{"compound": "CaHSBr", "space_group": "P63mc, No. 186", "system": "Se(Br), 1 of 18 replaced", "method": "HSE06", "remark": "doubtful: differences from other cells or methods may come from unequal k-meshes, smearings or other settings", "maximum site-projected spin moment [Bohr magnetons]": 0.716}
{"compound": "MnTe2", "space_group": "Pa-3", "lab value": "ordered moment = 4.28 μB (for Mn, at 4 K)", "method": "HSE06", "maximum site-projected spin moment [Bohr magnetons]": 1.227}